Compound, Space group, Case, Method, Remark, Result, experimental value
rhombohedral Ba3Nd2Y2O9 (barium neodymium yttrium oxide), R32, -, r²SCAN, -, ρ 5.94 g/cm^3; energy above the convex hull of competing phases 13 meV atom⁻¹, -
C15 CaPt2, Fd-3m, -, r²SCAN, -, planar-surface αs 37 %; LSPR quality factor −ε′/ε″ (λ = 633 nm) 0.39; optical reflectivity at a wavelength of 633 nm 59 %; daylight transmittance at a film thickness of 10 nm 28 %, -
NaTaH4, R-3m, -, r²SCAN, -, magnetic moment per atom 0.00 Bohr magnetons per atom, -
trigonal PaRh2P2 (protactinium rhodium phosphide), P-3m1, -, r²SCAN, -, magnetic moment per atom 0.00 Bohr magnetons per atom, -
Ti2InC MAX phase, -, -, GGA-PBEsol, -, enthalpy of formation -0.75 eV atom⁻¹, -
Cs2PbF4, I4/mmm, -, DD-r2SCANH with spin-orbit coupling, -, calculated band-gap energy 5.75 eV, -
La7CoI12, P-1, -, r²SCAN, the magnetic order is undecided, magnetic moment per atom 0.05 Bohr magnetons per atom, -
tetragonal RbC2O2, P4/mmm, -, r2SCAN+rVV10, -, ρ 2.70 g/cm^3; cohesive energy per atom 5.48 eV atom⁻¹, -
tetragonal intermetallic LiScIn2, P4/mmm, -, GGA-PBEsol, -, average volume per atom 19.9 Å³/atom, -
cubic intermetallic Ir2FeAl, Fm-3m, -, r²SCAN, -, ρ 14.34 g/cm^3; energy above the convex hull of competing phases 6 meV atom⁻¹; cohesive energy per atom 6.24 eV atom⁻¹; electronic DOS g(EF) 0.50 per eV per atom, -
tetragonal YFeC (yttrium iron carbide), P42/mmc, -, r²SCAN, -, enthalpy of formation -0.28 eV atom⁻¹, -
tetragonal K2NbOBr4, P4mm, -, r2SCAN+rVV10, -, magnetic moment per atom 0.00 Bohr magnetons per atom, -
brannerite-type MgV2O6, C2/m, -, r2SCAN+rVV10, -, magnetic moment per atom 0.00 Bohr magnetons per atom, -
Ge2SCl2, Cmcm, -, r²SCAN, -, average volume per atom 30.0 Å³/atom, -
monoclinic KNbMoO6 (potassium niobium molybdenum oxide), Cc, -, r²SCAN, -, ρ 3.70 g/cm^3; energy above the convex hull of competing phases 10 meV atom⁻¹; cohesive energy per atom 5.82 eV atom⁻¹, -
hexagonal LaAuSb (lanthanum gold antimonide), P-6m2, -, r2SCAN+rVV10, -, average volume per atom 26.9 Å³/atom, "LaAuSb (P63/mmc): volume 26.13 Å³/atom (295 K, diffraction)"
SrHF, F-43m, -, optB86b-vdW, -, ρ 3.65 g/cm^3; energy above the convex hull of competing phases 25 meV atom⁻¹, -
Si2OI2, C2/m, -, HSE, -, calculated band-gap energy 1.23 eV, -
tetragonal Cd6As (cadmium arsenide), P4/mmm, -, r2SCAN+rVV10, -, width of the hyperbolic energy window 0.00 eV; chroma √(a*² + b*²) 1; CIELAB lightness 88; colour coordinate a* -1; b* component in CIE L*a*b* color space 0.00; smallest principal plasma frequency ħω_p 6.69 eV, -
Sb3AsO6, P-1, -, r²SCAN, -, electronic part of the relative permittivity at the r²SCAN level 4.47, -
elpasolite Cs2NaLuF6, -, -, r²SCAN, -, ρ 5.32 g/cm^3; energy above the convex hull of competing phases -32 meV atom⁻¹; cohesive energy per atom 4.79 eV atom⁻¹, -
tetragonal intermetallic LiMg2Tl5, P4/mmm, -, r²SCAN, -, magnetic moment per atom 0.00 Bohr magnetons per atom, -
rhombohedral hafnium nitride chloride, R-3m, -, HSE, -, calculated band-gap energy 3.20 eV, "band gap 3.5 eV (β, indirect, approximate)"
NaScS2, R-3m, -, r2SCAN+rVV10, -, ρ 2.76 g/cm^3; energy above the convex hull of competing phases -174 meV atom⁻¹; cohesive energy per atom 4.91 eV atom⁻¹, -
cubic Pd6Tl2B (palladium thallium boride), Fm-3m, "wavelength: 633, thickness: 10", "PBEsol, from the optical spectrum", -, plasma frequency of the Drude term 4.04 eV, -
orthorhombic intermetallic CaNiCu3Al, Amm2, -, "phonons alone in r2SCAN, at 300 K", -, electronic mean free path ℓ at T = 300 K calculated with r²SCAN 10.2 nm, -
tetragonal K2CuTaO4 (potassium copper tantalum oxide), P4/mmm, -, r²SCAN, -, average volume per atom 15.1 Å³/atom, -
hexagonal Li4Zn5Si3 (lithium zinc silicide), P-6m2, -, r2SCAN+rVV10, -, ρ 4.26 g/cm^3; cohesive energy per atom 2.58 eV atom⁻¹; electronic DOS g(EF) 0.209 per eV per atom, -
orthorhombic intermetallic NbW, Imma, -, GGA-PBEsol, -, bulk resistivity at room temperature 5.0 micro-ohm cm, -
wurtzite boron phosphide, -, -, "PBEsol, quasi-harmonic to first order", -, mean linear thermal expansivity at 300 K calculated with the PBEsol functional 2.9 ×10⁻⁶ K⁻¹; average linear thermal expansion coefficient from 300 to 1000 K calculated with PBEsol 4.8 ×10⁻⁶ K⁻¹; GGA-PBEsol mean Grüneisen coefficient at 300 K 0.69, BP (F-43m): linear thermal expansion coefficient 3.6 10⁻⁶/K (300 K)
orthorhombic NaGaF4 (sodium gallium fluoride), Cmc21, -, r²SCAN, -, magnetic moment per atom 0.00 Bohr magnetons per atom, -
trigonal lithium zirconium nitride, P-3m1, -, r²SCAN, -, Fröhlich polaron coupling constant αe of conduction-band electrons 1.69; electron Fröhlich polaron binding energy E_pol 126.7 meV; dimensionless Fröhlich parameter α (holes) 1.38; large hole polaron binding energy 102.8 meV; average LO phonon energy 73 meV; ε∞ (polaron model input) 6.81, -